First-principles data

Task: estimate the DFT (r2SCAN) result for the (123) facet of Ba$_{3}$Ag$_{3}$Cd$_{8}$ intermetallic (space group Immm).
Answer: surface energy 0.58 J/m2

Q: What does hybrid DFT (HSE06) give for Ag2HgSiSe2S2 (space group C2)?
A: The calculated E$_{gap}$ is 1.22 eV.

Q: What does r²SCAN+rVV10 give for tetragonal double perovskite Sr$_{2}$GaSbO$_{6}$?
A: The magnetic moment is 0.00 μB per atom.

Q: What does DFT (r2SCAN) give for Heusler Co$_{2}$MnSi?
A: The formation energy per atom is -0.49 eV/atom.
Experiment gives it a formation enthalpy of -169.6 kJ/mol (powder, 298 K, high-temperature direct synthesis calorimetry).

Task: estimate the DFT (r2SCAN) result for Ca$_{2}$Pd$_{6}$As$_{2}$P$_{3}$ (space group I4/mmm).
Answer: cell volume per atom 17.1 Å³ per atom

Q: What does r²SCAN+U give for Cu$_{2}$CoB$_{2}$O$_{6}$ (space group P2$_{1}$/c)?
A: The Λ$_{50}$ (r2SCAN+U phonon BTE, 300 K) is 22.3 nm and the relative weight of four-phonon processes in the scattering of heat-conducting phonons at 300 K (r2SCAN+U Boltzmann transport) is 14.5 %.

Task: estimate the r²SCAN+U result for VSbO$_{5}$ (space group C2/c).
Answer: shear modulus G 41 GPa and Young's modulus 100 GPa

Task: estimate the r²SCAN+rVV10 result for CaY$_{3}$Pt$_{2}$ intermetallic (space group Pmc2$_{1}$).
Answer: magnetic moment 0.00 μB per atom